Simulation summary

NiSO4 (Cmcm) by r²SCAN → E_f -1.41 eV/atom [observed: formation enthalpy -873.6 kJ/mol (298 K)]
La16TcO16Se3S8 (Cm) by r²SCAN → E_f -3.05 eV/atom
WP2 (Cmc21), no spin by r2SCAN+rVV10 → E_f -0.42 eV/atom
Ca7 F16 Y1 (Fm3̄m) by PBE0 → E_f -4.00 eV/atom
stannite-type Cu₂CdSnTe₄ by r2SCAN+rVV10 → E_f -0.24 eV/atom
LaMg6Ge2 (C2/m) by r²SCAN → E_f -0.27 eV/atom
Al7 Ti6 (P4/m) by r²SCAN → E_f -0.44 eV/atom
YSc7Hf16N16 (Fmmm), no spin by r²SCAN → E_f -1.58 eV/atom
BiAsS3 (Pnma) by r2SCAN+D4 → E_f -0.26 eV/atom
Li1 O4 Ti2 (P1̄) by r2SCAN+U → E_f -3.00 eV/atom
Ho1 Nd3 O6 (R3̄) by r²SCAN → E_f -3.71 eV/atom
triclinic La₂W₂O₉ by HSE06 → E_f -2.84 eV/atom [observed: formation enthalpy -3707 kJ/mol, or -2.955 eV/atom]
Gd2SnSe5 (Pbam) by r²SCAN → E_f -1.48 eV/atom
Pt7In3 (C2/m) by r²SCAN → E_f -0.45 eV/atom
Cu3 Ni3 Ti2 (R32) by revTPSS → E_f -0.26 eV/atom
CaIn (I4/mmm) by r²SCAN → E_f -0.59 eV/atom
Al35MoN36 (Cm) by HSEsol → E_f -1.52 eV/atom
Fe3 Ir1 (Fm3̄m) by r²SCAN → E_f -0.16 eV/atom
Co1 Si2 Ta2 (C2/m) by r²SCAN → E_f -0.59 eV/atom
Cu1 Ga3 Pr2 (P6/mmm) by r²SCAN → E_f -0.64 eV/atom
Ag1 Ga2 Mg5 (Pbam) by r²SCAN → E_f -0.13 eV/atom
Hg4 Mg1 Te5 (I4̄) by r2SCAN+rVV10 → E_f -0.33 eV/atom
Nb3 Rh7 (Cmmm) by r2SCAN+rVV10 → E_f -0.56 eV/atom
O12 Te1 W3 (P1) by r2SCAN+rVV10 → E_f -1.99 eV/atom
Ge1 Li2 O5 V1 (P4/nmm) by r²SCAN → E_f -2.31 eV/atom
Ag1 Te2 Tl3 (P2₁/c) by r2SCAN+rVV10 → E_f -0.30 eV/atom [observed: formation enthalpy -149 kJ/mol (at 298 K, by electromotive force measurements)]
As5 Sc6 Se1 (C2/m) by r2SCAN+rVV10 → E_f -1.69 eV/atom
B1 Cd2 Rh2 (Cmcm) by r2SCANh → E_f -0.39 eV/atom
Be2 Ge1 N4 Si1 (I4̄) by r²SCAN → E_f -1.07 eV/atom
Ag1 F6 Sn1 (P1̄) by r²SCAN → E_f -2.17 eV/atom
Ag2 F4 Zn1 (Pbam) by r2SCAN+rVV10 → E_f -1.80 eV/atom
Mn1 Nd2 O6 Rh1 (P2₁/c) by r²SCAN → E_f -2.66 eV/atom